{"compound": "Pd₂SrSb₂", "space_group": "I4/mmm", "system": "P = 8 GPa", "observed": "Pd2SrSb2 (I4/mmm) at ambient pressure: band gap = 0 eV (a metal, no gap)", "method": "PBEsol", "calculated E_gap [eV]": 0.0}
{"compound": "ZnHgCd₂S₄", "space_group": "P3m1", "system": "(0001) biaxial strain, ε = +1.6%", "method": "PBE", "calculated smallest valence-to-conduction band gap at the same k-point [eV]": 0.659}